First-principles data

* monoclinic CdCu2GeSe2Te2 (space group C2): DFT-HSE06 lattice constant a 12.94 Å, lattice constant b 5.998 Å, lattice constant c 5.987 Å, density 5.793 g/cm³, mean distance to the nearest neighbour 2.495 Å, β of the conventional cell 116.5 °
* cubic Cu4InMn (space group F-43m), parallel spins: DFT-PBEsol lattice constant a 6.858 Å, density 8.731 g/cm³, mean distance to the nearest neighbour 2.559 Å
* triclinic C12H12N2Te2 (space group P-1): r2SCAN+D3(BJ) lattice constant a 6.696 Å, lattice constant b 7.489 Å, lattice constant c 7.680 Å, density 2.313 g/cm³, mean distance to the nearest neighbour 1.218 Å, shortest distance from N to its first shell of neighbours 1.334 Å
* hexagonal GaInS3 (space group P61), uniaxial strain ∥ [0001]: -1.5%: DFT-HSE06 lattice constant a 6.821 Å, lattice constant c 17.86 Å, density 3.886 g/cm³, mean distance to the nearest neighbour 2.313 Å, shortest distance from Ga to its first shell of neighbours 2.252 Å, longest distance from Ga to its first shell of neighbours 2.310 Å [measured: unstrained GaInS3 (hexagonal, P65): a = 6.6, c = 17.9 Å (single crystal, 100 K, single-crystal X-ray diffraction)]
* monoclinic AsIn2P (space group Pm), ε_biax = +1% in the (100) plane: DFT-r2SCAN lattice constant a 7.301 Å, lattice constant b 4.291 Å, lattice constant c 10.50 Å, density 5.083 g/cm³, mean distance to the nearest neighbour 2.588 Å, shortest distance from P to its first shell of neighbours 2.559 Å
* ZnInGeN3 (space group Cc): DFT-HSE06 lattice constant a 9.945 Å, lattice constant b 5.744 Å, lattice constant c 5.312 Å, density 6.454 g/cm³, mean distance to the nearest neighbour 1.920 Å, β of the conventional cell 90.08 °
* orthorhombic LaN2OTa (space group Fmmm), uniaxial strain ∥ [100]: -3%: DFT-r2SCAN lattice constant a 7.678 Å, lattice constant b 8.086 Å, lattice constant c 8.322 Å, density 9.356 g/cm³, mean distance to the nearest neighbour 2.132 Å, shortest distance from O to its first shell of neighbours 1.992 Å
* monoclinic Ba3Bi4In2 (space group C2/m): DFT-r2SCAN lattice constant a 18.01 Å, lattice constant b 4.911 Å, lattice constant c 8.408 Å, density 6.966 g/cm³, mean distance to the nearest neighbour 3.203 Å, β of the conventional cell 108.7 °
* hexagonal Ag2PSbSr2 (space group P-6m2), at 1 gigapascals: DFT-r2SCAN lattice constant a 4.596 Å, lattice constant c 8.385 Å, density 5.886 g/cm³, mean distance to the nearest neighbour 2.875 Å, shortest distance from P to its first shell of neighbours 2.654 Å, longest distance from P to its first shell of neighbours 2.654 Å
* monoclinic MnO8V3 (space group Cm): DFT-r2SCAN lattice constant a 11.78 Å, lattice constant b 3.707 Å, lattice constant c 6.499 Å, density 4.097 g/cm³, mean distance to the nearest neighbour 1.780 Å, β of the conventional cell 106.4 °
* CoAg (space group R-3m), at 8 GPa: DFT-PBEsol lattice constant a 2.635 Å, lattice constant c 13.07 Å, density 10.57 g/cm³, mean distance to the nearest neighbour 2.635 Å, shortest distance from Co to its first shell of neighbours 2.635 Å, longest distance from Co to its first shell of neighbours 2.657 Å
* monoclinic Co2Fe3Ni3Pt4 (space group P2/m): DFT-PBEsol lattice constant a 5.211 Å, lattice constant b 3.652 Å, lattice constant c 8.140 Å, density 13.89 g/cm³, mean distance to the nearest neighbour 2.542 Å, β of the conventional cell 106.6 °
* layered perovskite strontium pyroniobate (space group Cmc21), uniaxial strain ∥ [100]: -3%: DFT-r2SCAN lattice constant a 3.845 Å, lattice constant b 27.02 Å, lattice constant c 5.863 Å, density 5.158 g/cm³, mean distance to the nearest neighbour 2.000 Å, shortest distance from Sr to its first shell of neighbours 2.462 Å [measured: Sr2Nb2O7 (Cmc21): a = 3.933, b = 26.726, c = 5.683 Å (on the paper's own axes); unstrained Sr2Nb2O7 (Cmc21): density 5.206 g/cm³ (from XRD lattice parameters)]
* monoclinic Co3Ga2GeSn (space group C2/c), FM ordering: DFT-r2SCAN lattice constant a 5.845 Å, lattice constant b 11.54 Å, lattice constant c 5.807 Å, density 8.607 g/cm³, mean distance to the nearest neighbour 2.426 Å, β of the conventional cell 91.39 °
* Sr2ZrIrO6 (space group C2/m), at 2 GPa: DFT-r2SCAN lattice constant a 9.808 Å, lattice constant b 5.653 Å, lattice constant c 5.723 Å, density 7.132 g/cm³, mean distance to the nearest neighbour 2.108 Å, shortest distance from O to its first shell of neighbours 1.985 Å
* triclinic C12H12Cl4N2Pd (space group P-1): r2SCAN+D3(BJ) lattice constant a 6.748 Å, lattice constant b 7.095 Å, density 2.036 g/cm³, mean distance to the nearest neighbour 1.296 Å
* tetragonal SiV2 (space group I4/mcm): DFT-r2SCAN lattice constant a 5.716 Å, lattice constant c 4.819 Å, density 5.482 g/cm³, mean distance to the nearest neighbour 2.452 Å [measured: SiV2 (phase not stated): density 5.48 g/cm³ (288 to 298 K)]
* monoclinic Se8TiV2Zr (space group P2/m), at 1 gigapascals: r2SCAN+D3(BJ) lattice constant a 6.068 Å, lattice constant b 3.585 Å, lattice constant c 11.79 Å, density 5.650 g/cm³, mean distance to the nearest neighbour 2.527 Å, mean distance from the Ti site to its 6 nearest neighbours 2.551 Å
* rhombohedral AgAu2In2Pt (space group R3m), at 6 gigapascals: DFT-r2SCAN lattice constant a 4.070 Å, lattice constant c 25.26 Å, density 12.73 g/cm³, mean distance to the nearest neighbour 2.706 Å, shortest distance from Au to its first shell of neighbours 2.683 Å, longest distance from Au to its first shell of neighbours 2.892 Å
* monoclinic Co2F10Pb (space group C2): PBE+U lattice constant a 8.773 Å, lattice constant b 6.469 Å, lattice constant c 7.600 Å, β of the conventional cell 116.0 °
* tetragonal CCa6Mg2N (space group P4/mmm), at 1 gigapascals: DFT-r2SCAN lattice constant a 5.052 Å, lattice constant c 10.06 Å, density 2.038 g/cm³, mean distance to the nearest neighbour 2.709 Å, shortest distance from Mg to its first shell of neighbours 3.554 Å, longest distance from Mg to its first shell of neighbours 3.575 Å
* tetragonal Ag2CaSe4 (space group I41/a), at 3 gigapascals: DFT-r2SCAN lattice constant a 7.180 Å, lattice constant c 12.52 Å, density 5.883 g/cm³, mean distance to the nearest neighbour 2.554 Å, shortest distance from Ag to its first shell of neighbours 2.482 Å, longest distance from Ag to its first shell of neighbours 2.503 Å
* rhombohedral BaLi4Sb2 (space group R-3m): DFT-HSE06 lattice constant a 4.754 Å, lattice constant c 26.31 Å, density 3.952 g/cm³, mean distance to the nearest neighbour 2.899 Å
* FeGe4O4 (space group Ibam): r2SCAN+rVV10 (remark: doubtful: two programs disagree under rev-vdW-DF2) lattice constant a 6.623 Å, lattice constant b 13.29 Å